| Compound | Symmetry | System | Functional | Remark | Ionization energy [eV] | lab value |
|---|---|---|---|---|---|---|
| Sr2ScGaTe5 | Cmc21 | (010) surface, ending in half a plane of Te over Te, from the bulk band edges | r²SCAN+rVV10 | - | 5.60 | - |
| PtSnS(100) surface | Pca21 | outermost layer SnS, subsurface Pt, from the bulk band edges | hybrid DFT (HSE06) | - | 5.41 | - |
| PbFCl-type LaSF(100) surface | - | outermost layer a half layer of LaSF, subsurface LaSF, from the bulk band edges | DFT (r2SCAN) | - | 5.66 | - |
| chalcopyrite MgSiAs2(110) surface | I-42d | outermost layer As, subsurface MgSi, from the bulk band edges | hybrid DFT (HSE06) | - | 5.51 | - |
| Sc2(HPO3)3 | P63/m | (10-11) surface, ending in H over O and ScPO2, from the bulk band edges | hybrid DFT (HSE06) | - | 8.54 | - |
| CuHg2AlTe4 | Pmn21 | (100) surface, ending in Hg2Te2 over CuAlTe2, from the bulk band edges | r²SCAN+rVV10 | - | 4.86 | - |
| β-VO(SO4) | Pnma | (100) surface, outermost layer O (out of O3S), subsurface O, V, O2S (out of O3S), O, O and O3S, from the bulk band edges | r²SCAN+U | - | 8.97 | - |
| cubic SrTiO3(100) surface | - | outermost layer SrO, subsurface TiO2, from the bulk band edges | DFT (r2SCAN) | - | 3.67 | SrTiO3 (cubic perovskite, Pm-3m): ionisation energy = 7.5 eV ((001) face, photoelectron spectroscopy) |
| BaSrMn2O6 | P63/mmc | (10-12) surface, ending in half a plane of O over Mn, from the bulk band edges | r²SCAN+U | - | 6.17 | - |
| Ca3Mn2O6 | I4/mmm | (001) surface, ending in Ca over O, from the bulk band edges | hybrid DFT (HSE06) | - | 4.04 | - |
| post-perovskite CaSnO3(001) surface | - | outermost layer O, subsurface Sn, from the bulk band edges | DFT (r2SCAN) | - | 7.72 | CaSnO3 (Pnma): ionisation energy = 8.207 eV (film, 17 nm, in situ UPS) |
| Sr3La4O9(201) surface | Cc | outermost layer SrO, subsurface Sr, from the bulk band edges | DFT (r2SCAN) | - | 3.33 | - |
| MgTiIrAl(100) surface | F-43m | outermost layer a half layer of TiAl, subsurface MgIr, from the bulk band edges | DFT (r2SCAN) | - | 3.54 | - |
| Ba3SrF8 | I4/mmm | (110) surface, ending in BaSrF4 over Ba2F4, from the bulk band edges | hybrid DFT (HSE06) | - | 8.37 | - |
| K3GdAs2S8(010) surface | C2/c | outermost layer a half layer of K, subsurface KS2, from the bulk band edges | r²SCAN+rVV10 | - | 4.76 | - |
| Ba4Ru3O10(001) surface | Cmce | outermost layer a half layer of O, subsurface RuO2, from the bulk band edges | DFT (r2SCAN) | - | 4.30 | - |
| Ca2CuF8(20-1) surface | C2/m | outermost layer F, subsurface F and Ca, from the bulk band edges | DFT (r2SCAN) | The electron affinity lies outside the usual range, so it may be wrong | 9.42 | - |
| ZnIrF6(0001) surface | R-3 | outermost layer Zn, subsurface 3 F, from the bulk band edges | DFT (r2SCAN) | - | 7.82 | - |
| Ca2NBr | R-3m | (10-11) surface, ending in half a plane of Br over Ca, from the bulk band edges | hybrid DFT (HSE06) | - | 5.12 | - |
| K2Co(HPO3)2·2H2O | C2/m | (100) surface, ending in H over K, from the bulk band edges | hybrid DFT (HSE06) | - | 5.42 | - |
| tetragonal BaMoO4(101) surface | - | outermost layer Ba, subsurface O, from the bulk band edges | hybrid DFT (HSE06) | - | 6.67 | - |
| LaMnN2 | Pmmn | (001) surface, ending in N over La, from the bulk band edges | DFT (r2SCAN) | - | 2.65 | - |
| 2H-BaMnO3(21-30) surface | P63/mmc | outermost layer O, subsurface O, Ba and O, from the bulk band edges | hybrid DFT (HSE06) | - | 6.64 | - |
| BiSbS3(101) surface | Pnma | outermost layer S, subsurface S, from the bulk band edges | hybrid DFT (HSE06) | - | 6.48 | - |